{"formula": "α-elemental iron", "xc": "GGA-PBEsol", "magnetic moment per atom [μ_B/atom]": 2.1, "expt.": "saturation moment per atom 2.2 μB (bulk)"}
{"formula": "In2GaSbAs2", "sg": "P3m1", "xc": "PET-MAD-S 1.6 (machine-learned potential)", "Hill-averaged shear modulus GH [GPa]": 25.22, "VRH Young's modulus [GPa]": 65.13, "stiffness matrix element C11 [GPa]": 88.54, "stiffness matrix element C12 [GPa]": 33.95, "stiffness matrix element C13 [GPa]": 30.48, "stiffness matrix element C33 [GPa]": 101.0}
{"formula": "Sc2PbSi", "sg": "Pmn21", "xc": "PET-OMat-S (machine-learned potential)", "bulk modulus [GPa]": 69}
{"formula": "Au2GaAlS4", "sg": "I-4", "case": "at 3 GPa", "xc": "HSE06@PBE", "calculated band gap Eg [eV]": 1.3}
{"formula": "La2PbS4", "sg": "I-42d", "case": "biaxially strained by -1.6% in the (110) plane", "xc": "PBE0@PBE", "calculated band gap Eg [eV]": 3.9}
{"formula": "c-sodium tetraselenophosphate", "xc": "r²SCAN", "bulk modulus [GPa]": 23}
{"formula": "Ni3Fe", "sg": "Pmmn", "xc": "GGA-PBE", "D(E) averaged from about 0.2 eV below to about 0.2 eV above EF [states/eV per atom]": 0.901, "spin polarization near the Fermi level [%]": -63.15, "maximum site-projected spin moment [μB]": 2.809, "expt.": "Ni3Fe (Pm-3m): ordered moment 3 μB (for Fe, ordered alloy, approximate value, neutron scattering)"}
{"formula": "Ba2FeWO6 double perovskite", "sg": "Fm-3m", "xc": "r2SCAN+rVV10", "magnetic moment per atom [μ_B/atom]": 0.4}
{"formula": "lead(II) zirconate", "sg": "P4mm", "case": "lattice fixed to that of PbTiO3", "xc": "HSE06", "calculated smallest direct gap [eV]": 3.537}
{"formula": "ReMoO6", "sg": "P4mm", "case": "+2% uniaxial strain along [100]", "xc": "GGA-PBEsol", "D(E) averaged from about 0.2 eV below to about 0.2 eV above EF [states/eV per atom]": 0.165, "σ_uniaxial (tensile > 0) [GPa]": 4.314}
{"formula": "GaAl2N3", "sg": "I-4m2", "xc": "HSE06@PBE", "calculated smallest direct gap [eV]": 4.564, "expt.": "GaAl2N3 (alloy, P63mc): band gap 4.87 eV (film, optical transmittance and reflectance)"}
{"formula": "Ge3S5Te", "case": "two-dimensional crystal", "xc": "PBE+SOC", "remark": "doubtful", "E_vac − EF [eV]": 5.0}
{"formula": "ordered Zn0.75Cd0.25Te", "sg": "P-43m", "xc": "PET-MAD-S 1.6 (machine-learned potential)", "longitudinal wave speed cL in a polycrystal [km s⁻¹]": 3.546, "shear sound speed (polycrystalline) [km s⁻¹]": 1.880, "Debye temperature from elastic constants [K]": 201.1}
{"formula": "TiTaAl6", "sg": "P4/mmm", "xc": "GGA-PBE", "D(E) averaged from about 0.2 eV below to about 0.2 eV above EF [states/eV per atom]": 0.281}
{"formula": "MgNiO2", "sg": "R-3m", "case": "biaxially strained by -2.4% in the (0001) plane", "xc": "GGA-PBEsol", "V/N [Å³/atom]": 9}
{"formula": "CaPb3Se2S2", "sg": "P4/mmm", "xc": "GGA-PBEsol", "V/N [Å³/atom]": 26}
{"formula": "SbAlPAs", "sg": "P3m1", "xc": "MACE-MPA-0 (machine-learned potential)", "remark": "doubtful: it relaxed to a cell whose proportions differ from the given one's by over 8%", "frequency of the lowest Γ-point optical mode (negative values denote imaginary frequencies) [cm⁻¹]": 42.06}
{"formula": "AgCuAu2Sn2", "sg": "Immm", "case": "-0.75% uniaxial strain along [001]", "xc": "PBE+D3(BJ)", "V/N [Å³/atom]": 19}
{"formula": "K4HgP2", "sg": "R-3m", "xc": "GGA-PBEsol", "remark": "doubtful", "hole eff. mass (directional harmonic avg.) [m_0]": 2.244}
{"formula": "Zn4InGaO7", "sg": "P63/mmc", "case": "-2.4% biaxial strain in the (0001) plane", "xc": "r²SCAN", "calculated band gap Eg [eV]": 1.4, "expt.": "Zn4InGaO7 (amorphous): optical gap 2.85 eV (298 K, nominal target composition, film Zn content differs, Tauc plot)"}
{"formula": "ZnLa4HgSe8", "sg": "I-4", "xc": "PET-OMat-S (machine-learned potential)", "V/N [Å³/atom]": 32}
{"formula": "Fe3NiB4", "sg": "Pm", "case": "biaxially strained by +2.4% in the (010) plane", "xc": "GGA-PBE", "a-axis lattice constant [Å]": 4.089, "cell parameter along the b axis [Å]": 2.895, "lattice parameter c [Å]": 5.544, "volumetric mass density [g/cm3]": 6.818, "mean NN distance [Å]": 1.960, "minimum first-shell coordination distance d_min of Fe [Å]": 2.118}
{"formula": "La3Mn5SnO14", "sg": "P321", "xc": "r²SCAN", "magnetic moment per atom [μ_B/atom]": 0.9}
{"formula": "ordered W0.5Mo0.5Te2", "case": "two-dimensional crystal, ε_biax = -1.5% in plane", "xc": "GGA-PBEsol", "mean NN distance [Å]": 2.713, "thickness between the outermost atoms [Å]": 4.167, "minimum first-shell coordination distance d_min of Mo [Å]": 2.680, "longest Mo–X distance (X = first-shell neighbor) [Å]": 2.797}